Compound & Symmetry & System & Method & Remark & Mean atomic volume [Å³/atom] & experimental value \\
\hline
TaAl & No. 187 & - & r2SCAN & - & 17.0 & - \\
RbKMgH4 & No. 107 & external pressure of 10 GPa & r2SCAN & - & 12.8 & - \\
ScGaAl2N4 & No. 6 & (100) plane strained biaxially by -0.5% & PBEsol & - & 11.5 & - \\
TaTiMo2P4 & Amm2 & - & HSE06 & - & 14.7 & - \\
C2H3AgClN & No. 11 & external pressure of 1.5 GPa & r2SCAN+D3(BJ) & - & 12.2 & - \\
BaCuAs & No. 187 & - & PET-OMat-S (machine-learned potential) & - & 25.6 & - \\
Y3AlN & Pm-3m & +0.8% biaxial strain in the (111) plane & PET-OMAD-S (machine-learned potential) & - & 21.4 & - \\
Al4As3Bi & No. 215 & - & HSE06 & - & 25.0 & - \\
RhNiMg2 & No. 123 & - & r2SCAN+rVV10 & - & 14.1 & - \\
FrCs3At4 & Im-3m & - & r2SCAN+D3(BJ)-ATM & - & 51.9 & - \\
LaAu2In2 & No. 139 & - & vdW-DF3-opt2 & - & 23.9 & - \\
Au2Ag2Al & No. 139 & - & HSE06 & - & 17.0 & - \\
ordered TaIn0.5Al0.5 & No. 119 & - & SCAN & - & 17.7 & - \\
MgTe & No. 216 & +1% [110] uniaxial strain & r2SCAN & - & 33.8 & unstrained MgTe (P63mc): volume 33.00 Å³/atom (diffraction) \\
Cs2Na2SeTe & No. 99 & - & PBEsol & - & 35.6 & - \\
TiFeIrIn & No. 216 & - & r2SCAN+rVV10 & - & 14.6 & - \\
RuGaGe & No. 216 & - & LDA & - & 16.2 & - \\
RbCdYBr6 & No. 149 & - & PBEsol & - & 37.1 & - \\
KLi2As & No. 59 & - & PBEsol+D3(BJ) & - & 21.1 & - \\
MgGeP2 & No. 115 & -1% [100] uniaxial strain & PET-OMat-S (machine-learned potential) & - & 22.4 & - \\
Ti2PdCu & P4/mmm & - & MACE-MPA-0 (machine-learned potential) & doubtful: it relaxed to a cell whose proportions differ from the given one's by over 8% & 15.2 & - \\
ordered In0.5Ga0.5Bi & No. 115 & - & PET-OMAD-S (machine-learned potential) & - & 34.7 & - \\
Fe2CoPtNi2 & No. 99 & - & HISS & doubtful: the cell isn't fully relaxed & 12.5 & - \\
Be2Sn2P3Bi & C2 & - & PET-MAD-S 1.6 (machine-learned potential) & - & 22.2 & - \\
Ag2ZnTiS4 & No. 82 & - & HSE06 & - & 22.0 & - \\
In2AlGaTe4 & No. 1 & - & PET-OMat-S (machine-learned potential) & - & 33.3 & - \\
InGaAsP & No. 115 & +0.75% [001] uniaxial strain & r2SCAN+D3(BJ)-ATM & - & 24.0 & - \\
BaNiCu2 & No. 160 & - & AM05 & - & 20.0 & - \\
ZnCN2 & No. 122 & -0.5% [110] uniaxial strain & PBEsol & - & 13.0 & unstrained ZnCN2 (I-42d): volume 13.16 Å³/atom (293 K, diffraction) \\
ordered In0.8Al0.2As & No. 44 & - & HSE06 & - & 27.3 & - \\
AgYScAl & No. 216 & - & SevenNet-0 (machine-learned potential) & - & 22.2 & - \\
zinc blende MgSe & - & external pressure of 0.5 GPa & PBEsol & - & 25.9 & - \\